## ordered ZnTe0.5S0.5 [I-42d, #122]
HSEsol results
V/N: 23.2 A^3/atom

## Ti4CN3 [R-3m, #166]
DFT-r2SCAN results
V/N: 9.6 A^3/atom

## Ba2ScO4 [I4/mmm]
DFT-r2SCAN results
V/N: 16.6 A^3/atom

## Y4SbSe3 [R-3m, #166]
DFT-r2SCAN results
V/N: 25.3 A^3/atom

## AgGe2Te3 [C2/m, #12]
r2SCAN+rVV10 results
V/N: 28.3 A^3/atom

## V4O7 [P-1]
r2SCANh results
V/N: 10.0 A^3/atom
expt.: volume = 9.82 Å³/atom (diffraction)

## hexagonal FeInO3
DFT-r2SCAN results
V/N: 11.7 A^3/atom
expt.: volume = 11.67 Å³/atom (296 K, diffraction)

## GeS2 [R-3m, #166]
r2SCAN+rVV10 results
V/N: 19.8 A^3/atom
expt.: GeS2 (I-42d): volume = 22.88 Å³/atom (diffraction)

## Ca3Bi4O12 [Im-3m, #229]
DFT-r2SCAN results
V/N: 15.6 A^3/atom

## Ca2AuTaO6 [P2_1/m, #11]
DFT-r2SCAN results
V/N: 13.1 A^3/atom

## Cu2CdSn3S8 [R-3m, #166]
DFT-r2SCAN results
V/N: 21.9 A^3/atom

## TaPt3 [Pmmn, #59]
DFT-r2SCAN results
V/N: 15.6 A^3/atom
expt.: volume = 15.39 Å³/atom (diffraction)

## Zr3GeO8 [P-43m]
DFT-r2SCAN results
V/N: 10.8 A^3/atom
expt.: Zr3GeO8 (I-42m): volume = 10.91 Å³/atom (diffraction)

## Ca5B3N6 [Im-3m, #229]
r2SCAN+rVV10 results
V/N: 14.0 A^3/atom

## Fe2Co3Ga [P-3m1, #164]
DFT-PBEsol results
V/N: 11.1 A^3/atom

## Bi2In2S5 [P-3m1, #164]
r2SCAN+rVV10 results
V/N: 24.3 A^3/atom

## Mg5NiO6 [C2/m, #12]
DFT-r2SCAN results
V/N: 9.2 A^3/atom

## SrMgAg2 [P6_3/mmc, #194]
DFT-r2SCAN results
V/N: 26.1 A^3/atom

## Sr3Ag2O5 [I-4m2, #119]
DFT-HSE06 results
V/N: 16.6 A^3/atom

## La2Ga2Ge3 [C2/m, #12]
DFT-r2SCAN results
V/N: 23.8 A^3/atom

## BaCu(CO3)F2 [Pbcm]
r2SCAN+U+rVV10 results
V/N: 12.2 A^3/atom
expt.: volume = 12.48 Å³/atom (diffraction)

## Ni5Cu6 [C2/m]
DFT-r2SCAN results
V/N: 10.9 A^3/atom

## TiMoTc2 [Fm-3m, #225]
DFT-r2SCAN results
V/N: 14.8 A^3/atom

## Mg3Te2Se [Cc, #9]
r2SCAN+rVV10 results
V/N: 30.7 A^3/atom

## CuTiVS4 [Pmma]
DFT-r2SCAN results
V/N: 17.5 A^3/atom

## monoclinic NaNiO2
DFT-HSE06 results
V/N: 9.8 A^3/atom
expt.: volume = 9.98 Å³/atom (diffraction)

## Rb2CuSb [Cmcm]
DFT-r2SCAN results
V/N: 36.3 A^3/atom

## Sr8Sb10O27 [R-3]
DFT-r2SCAN results
V/N: 14.6 A^3/atom

## Cs2Ga6Ge3Te14 [P-3m1]
r2SCAN+rVV10 results
V/N: 33.9 A^3/atom
expt.: volume = 33.63 Å³/atom (293 K, diffraction)

## RuZn [P4/nmm, #129]
DFT-r2SCAN results
V/N: 13.5 A^3/atom

## ZnFeSn2O6 [P1, #1]
r2SCAN+U results
V/N: 11.6 A^3/atom

## CoGa4 [R-3m]
DFT-r2SCAN results
V/N: 16.6 A^3/atom